Computed values

Task: estimate the PBEsol result for RbK3In4Pb2Sn2 (I4mm).
Answer: volume 34 Å³/atom

Task: estimate the PET-MAD-S 1.6 (machine-learned potential) result for LiZn2InO4 (I-42m, No. 121).
Answer: volume 12 Å³/atom

Q: What does PBEsol give for Hf2SnGeO8 (Cmm2, No. 35)?
A: The bulk modulus is 213 GPa.

Q: What does vdW-DF-cx give for half-Heusler TiIrAs (at a pressure of 2 GPa)?
A: The lowest optical phonon at the zone centre (negative if imaginary) is 208.9 cm⁻¹.

Task: estimate the PBEsol result for InAl2Ga3N6 (P1, No. 1).
Answer: bulk modulus 183 GPa

Q: What does PET-OMAD-S (machine-learned potential) give for alpha-tin (at a pressure of 2 GPa)?
A: The volume is 33 Å³/atom.
In experiments on Sn (Fd-3m) at ambient pressure, the volume is 34.19 Å³/atom (diffraction).

Task: estimate the AM05 result for HfRhCuSi2 (I-4m2, No. 119).
Answer: volume 14 Å³/atom

Task: estimate the r2SCAN result for SrLaNO (R3m, No. 160).
Answer: electron effective mass 0.62 m_e

Task: estimate the WC result for TiNi2 (Fd-3m, No. 227) (-1.6% [001] uniaxial strain).
Answer: density of states within about 0.2 eV of the Fermi level 1.330 states/eV per atom

Q: What does PET-OMat-S+D3(BJ) (machine-learned potential) give for LiSbTe2 (P4mm) (remark: doubtful: the cell is unstable against strain in DFT)?
A: The elastic constant C11 is 77.88 GPa, the elastic constant C12 is 52.21 GPa, the elastic constant C13 is 13.54 GPa, the elastic constant C33 is 60.11 GPa and the elastic constant C44 is -12.29 GPa.

Q: What does sX-LDA give for ZrIBr2 (Ama2, No. 40)?
A: The calculated band gap is 0.0 eV.

Task: estimate the DD-RSH-CAM result for YZnAsS (R-3m, No. 166) (in the unit cell of YZnPS).
Answer: calculated smallest direct gap 2.094 eV

Q: What does PBEsol give for LaCu2Al (P63/mmc, No. 194)?
A: The elastic constant C33 is 86.77 GPa, the elastic constant C44 is 10.71 GPa, the Poisson's ratio (Hill average) is 0.364, the longitudinal speed of sound in a polycrystal is 4.155 km/s, the transverse speed of sound in a polycrystal is 1.924 km/s and the elastic Debye temperature is 241.0 K.

Task: estimate the HSE06 result for Cu2Al2Se3S (C2, No. 5).
Answer: mean distance from Se to its 4 nearest neighbours 2.425 Å and mean distance from S to its 4 nearest neighbours 2.300 Å

Task: estimate the MS-B86bl result for Ta2ZrWC2 (P3m1).
Answer: density of states within about 0.2 eV of the Fermi level 0.237 states/eV per atom

Q: What does PBEsol give for InGeGaSe3 (Fmm2)?
A: The lattice constant a is 5.569 Å, the lattice constant b is 5.585 Å, the lattice constant c is 17.17 Å, the density is 6.144 g/cm³, the mean distance to the nearest neighbour is 2.736 Å and the mean distance from Se to its 5 nearest neighbours is 2.782 Å.

Q: What does PBEsol+SOC give for HfRuIrSi2 (I-4m2, No. 119)?
A: The density of states within about 0.2 eV of the Fermi level is 0.386 states/eV per atom.

Task: estimate the HSE06 result for Mg4Se3Te (Cm, No. 8).
Answer: mean distance from Mg to its 4 nearest neighbours 2.635 Å

Q: What does r2SCAN give for Ca2La4CoNi3 (Cm, No. 8) (+2% biaxial strain parallel to (001), zero out-of-plane strain)?
A: The mean distance to the nearest neighbour is 2.883 Å, the shortest distance from Ca to its first shell of neighbours is 3.412 Å and the longest distance from Ca to its first shell of neighbours is 3.517 Å.

Q: What does SG4 give for ZnLa3O (Pm-3m, No. 221) (remark: without LO-TO splitting)?
A: The highest zone-center phonon is 388 cm-1.

Task: estimate the HSEsol result for TiMoPtNi (Pmmm).
Answer: density of states within about 0.2 eV of the Fermi level 0.399 states/eV per atom and mean Fermi velocity 5.684 10⁵ m/s

Q: What does AM05 give for HfW2C3 (P-3m1, No. 164) (in the unit cell of HfNb2C3)?
A: The density of states within about 0.2 eV of the Fermi level is 0.479 states/eV per atom.

Task: estimate the LDA result for Y2PtTe (R3m).
Answer: formation energy -1.3 eV/atom

Task: estimate the r2SCAN result for Fe3Ni3Ga2 (Fmmm, No. 69).
Answer: density 8.497 g/cm³, mean distance to the nearest neighbour 2.498 Å, lattice constant a 6.699 Å, lattice constant b 7.411 Å, lattice constant c 7.606 Å and mean distance from Fe to its 12 nearest neighbours 2.562 Å

Task: estimate the r2SCAN result for NbRu2Al (Fm-3m) (+0.5% biaxial strain in the (001) plane).
Answer: density 9.116 g/cm³, mean distance to the nearest neighbour 2.671 Å, shortest distance from Ru to its first shell of neighbours 2.671 Å, longest distance from Ru to its first shell of neighbours 2.671 Å and strain normal to the (001) plane -0.336 %

Q: What does RPA@r2SCAN give for SbGaF6 (R-3)?
A: The formation energy is -2.5 eV/atom.

Task: estimate the GW (G0W0@HSE06) result for HgBeZn2S2Se2 (P2, No. 3) ([001], [010] shear strain component = +3%).
Answer: calculated smallest direct gap 2.428 eV

Task: estimate the r2SCAN+D3(BJ) result for strontium thioaluminate (I422, No. 97) (ε_biax = +0.8% in the (110) plane).
Answer: static dielectric constant 9

Task: estimate the PBEsol result for Zr4CN3 (R-3m) (at 3 GPa).
Answer: lowest optical phonon at the zone centre (negative if imaginary) 129.3 cm⁻¹

Q: What does DD-r2SCANH give for columbite titanium dioxide (ε_biax = -1% in the (001) plane)?
A: The calculated band gap is 4.3 eV.
Measurements on TiO2 (Pbcn) find a band gap of 3.18 eV (powder, nanostructure, valence-loss EELS and UV-VIS diffuse reflectance).

Q: What does MACE-MPA-0 (machine-learned potential) give for CsCl-type PdIn (+0.75% [111] uniaxial strain)?
A: The lowest optical phonon at the zone centre (negative if imaginary) is 125.5 cm⁻¹.

Q: What does r2SCAN give for Pd2AgZn (Fm-3m, No. 225) (at a pressure of 16 GPa)?
A: The lowest optical phonon at the zone centre (negative if imaginary) is 175.5 cm⁻¹.